Within MACE-MPA-0 (machine-learned potential), RuNiAl2 in No. 123 is found to have a shear modulus (Hill average) of 102.2 GPa, a Young's modulus (Hill average) of 256.7 GPa, an elastic constant C11 of 312.0 GPa, an elastic constant C12 of 128.5 GPa, an elastic constant C13 of 101.3 GPa and an elastic constant C33 of 299.1 GPa.

The (10-10) surface of NbSiC2 in P63mc (5.5 Å film) was studied in DFT (LDA), where its density of states within about 0.2 eV of the Fermi level equals 0.488 states/eV per atom.

Within PET-OMat-S (machine-learned potential), a neutral Rh vacancy (V_Rh) in C15 Laves phase BaRh2 (barium-rich, 24 atoms/cell) is found to have a formation energy of 0.48 eV.

Within DFT (LDA), the (110) surface of KNaAu2 in P4/mmm (5.3 Å film) is found to have a density of states within about 0.2 eV of the Fermi level of 0.184 states/eV per atom.

The (11-20) surface plane of Ga2AlAsSb2 in No. 156 (4.2 Å slab) was studied in DFT (r2SCAN), where its electron affinity equals 3.66 eV.

The (11-20) surface of AgAl in R-3m (7.4 Å film) was studied in optB88-vdW, where its work function equals 4.58 eV.

Within PET-OMat-S+D3(BJ) (machine-learned potential), Ga3Al5Sb7As in No. 1 is found to have a volume of 28.2 Å³ per atom.

The (010) surface plane of Ti3NbCN3 in No. 8 (7.5 Å slab) was studied in WC, where its density of states within about 0.2 eV of the Fermi level equals 0.460 states/eV per atom.

The (11-20) surface plane of PbCdSeTe in No. 160 (8.7 Å slab) was studied in HSE06@PBE, where its ionization energy equals 5.49 eV.

In the lab, SiO2 (amorphous) shows a mean surface energy of 0.259 J/m² (296 K, surface enthalpy, dried precipitated silica gel, heat of solution calorimetry). Within DFT (r2SCAN), the (100) surface plane of low cristobalite (SiO2) (7.5 Å slab) is found to have a surface energy of 0.63 J/m².

Within DFT (PBEsol), PdNi2 in No. 164 is found to have a lattice constant a of 2.600 Å, a lattice constant c of 6.161 Å, a density of 10.31 g/cm³, a mean distance to the nearest neighbour of 2.474 Å and a shortest distance between two atoms of 2.411 Å.

Experiment gives WMoS2Se2 (alloy, P63/mmc) an optical gap of 1.74 eV (nanostructure, UV-Vis absorbance). Within DFT (LDA), a two-dimensional (2D) nanosheet of WMoS2Se2 in No. 8 (2L) is found to have a theoretical band gap of 1.08 eV.

A neutral N vacancy (V_N) (site 8 of 8) in GeSi5N8 in No. 6 (28-atom supercell) was studied in DFT (PBE), where its mean outward shift of the defect site's first shell of neighbours equals -0.036 Å and its largest shift of a host atom equals 0.040 Å.

Pt3IrSi4 in Cm was studied in PET-OMat-S (machine-learned potential), where its formation energy equals -0.70 eV per atom.

Within DFT (r2SCAN), the (11-20) surface plane of InN (7.1 Å slab) is found to have an ionization energy of 5.46 eV.

The (001) surface plane of Ag (12.2 Å slab) was studied in LDA (VWN), where its density of states within about 0.2 eV of the Fermi level equals 0.276 states/eV per atom.

When CdF2 (fluorite, Fm-3m) is measured, the electron affinity is 4 eV (single crystal, photoemission yield). The (111) surface of fluorite CdF2 in Fm-3m (15.8 Å film) was studied in DFT (PBEsol), where its electron affinity equals 5.42 eV.

In experiments on TiN (Fm-3m), the work function is 3.74 eV (approximate value). The (001) surface plane of TiN (8.4 Å slab) was studied in DFT (PBEsol), where its work function equals 2.86 eV.

Zr substituting for Ti in TiVO3 in R3c (1 in 8) was studied in DFT (PBE), where its lattice constant a equals 5.050 Å, its lattice constant c equals 14.26 Å, its mean distance from the doped site to its 6 nearest neighbours equals 2.119 Å and its change in volume per atom equals 1.669 %.

Within DFT (LDA), a neutral Si vacancy (next to 4 Ge) in Si2CGe in P3m1 (32-atom cell) (remark: doubtful) is found to have a density of states within about 0.4 eV of the Fermi level of 0.159 states/eV per atom.

Neutral antisite Ge on the Si sublattice (Ge_Si) (site 3 of 3) in Ge3Si5 in No. 15 (32-atom supercell) was studied in DFT (PBE), where its mean outward shift of the defect site's first shell of neighbours equals 0.043 Å and its largest shift of a host atom equals 0.045 Å.

The (111) surface of L12 MnNi3 in Pm-3m (6.2 Å film) was studied in DFT (PBE), where its surface energy equals 2.01 J/m².

In the lab, bulk ZnSe (wurtzite, P63mc) shows a band gap of 2.8 eV (0 K, direct). The (10-10) surface plane of wurtzite ZnSe in No. 186 (10.5 Å slab) was studied in PBEsol+D3(BJ), where its theoretical band gap equals 1.71 eV.

The (0001) surface plane of SrCd2P2 in No. 164 (22.0 Å slab) was studied in PW91 (remark: doubtful: it includes the strain energy of another functional's geometry), where its surface energy equals 0.54 J/m².